Compound, Space group, Case, Theory, Remark, Result, experiment
orthorhombic TaSe2, Fmm2, -, HSE06+D3(BJ), -, DOS within ~0.2 eV of EF 0.620 states/eV per atom; average Fermi velocity 3.488 10⁵ m/s, -
trigonal Ba3RuSb2O6, P-3m1, -, WC, -, DOS within ~0.4 eV of EF 0.380 states/eV per atom, -
UNi4Al, F-43m, -, BEEF-vdW, -, DOS within ~0.2 eV of EF 1.681 states/eV per atom, -
tetragonal ZrAu6Al, P4/mmm, -, MACE-MPA-0 (machine-learned potential), -, "single-crystal elastic constant C44 19.66 GPa; polycrystalline Poisson's ratio ν (Hill average) 0.447; speed of sound (longitudinal, polycrystalline) 3.131 km s⁻¹; aggregate shear-wave velocity VS 0.971 km s⁻¹; θD from the mean sound velocity 125.5 K", -
monoclinic HfNbSe3Te, Pm, -, PBEsol+DMFT, -, largest persistent d-electron local moment in the paramagnet 0.338 Bohr magnetons; largest instantaneous d-electron local moment 1.744 Bohr magnetons; m*/m_band 1.161, -
Mo4Rh8Co3Ni, Cm, -, MACE-MPA-0 (machine-learned potential), -, formation energy from the elements -0.2 eV atom⁻¹, -
Ta4VTi5, P4/mmm, on the lattice of Ta4VMn5, DFT-r2SCAN, -, DOS within ~0.2 eV of EF 1.421 states/eV per atom, -
SiS2, P63/mmc, -, HSE06+D3(BJ), doubtful: it includes the strain energy of another functional's geometry, formation energy from the elements -0.3 eV atom⁻¹, "SiS2 (Ibam): formation enthalpy = -250 kJ/mol (298 K, thermochemical tables)"
Ta2Mn2FeAl, Cmcm, -, DFT-r2SCAN, -, total magnetic moment per atom 0.6 μB/atom, -
cubic Co21B6Sn2, Fm-3m, -, DFT-r2SCAN, -, DOS within ~0.4 eV of EF 0.928 states/eV per atom; spin polarization around the Fermi energy -56.88 %; maximum local spin moment 2.075 Bohr magnetons, -
tetragonal KAgH3, I4/mmm, -, vdW-DF2, without LO-TO splitting, highest optical phonon frequency at Γ 1475 cm^-1, -
tetragonal Sc2ZrPd, P4/mmm, -, HSE12s, -, DOS within ~0.2 eV of EF 0.791 states/eV per atom; average Fermi velocity 3.758 10⁵ m/s, -